First-principles data

1. Ag1 Hg2 In1 Se4 (space group I-42m, No. 121): HISS calculated direct gap E_g,dir 0.768 eV, hole effective mass (harmonic mean over directions) 0.180 mₑ
2. Cl4 In2 Mg1 (space group C2/m, No. 12): DFT-HSE06 calculated direct gap E_g,dir 3.241 eV
3. Cu1 Lu3 O6 (space group P-1, No. 2), +3% axial strain in the [100] direction: DFT-HSE06 calculated direct gap E_g,dir 2.504 eV, strain energy 5.880 meV/atom, uniaxial stress (tension positive) 4.994 GPa
4. Au1 Cs1 Hg1 Te2 (space group Cmme, No. 67): PBEsol+U+SOC calculated direct gap E_g,dir 1.066 eV
5. Ga1 Se1 (space group P63/mmc, No. 194), at the lattice parameters of GaS: PBE0 calculated direct gap E_g,dir 3.373 eV; vs experimental value: unstrained Ga1 Se1 (P63/mmc): smallest direct gap 1.97 eV (powder, diffuse reflectance)
6. Pb3CdS4 (space group C2/m): DFT-HSE06 calculated direct gap E_g,dir 1.660 eV
7. Cs1 Mg1 N3 O6 (space group R3, No. 146): PBE0 calculated direct gap E_g,dir 5.521 eV
8. Cd2 O6 Sb1 Y1 (space group R3, No. 146): mBJ calculated direct gap E_g,dir 3.886 eV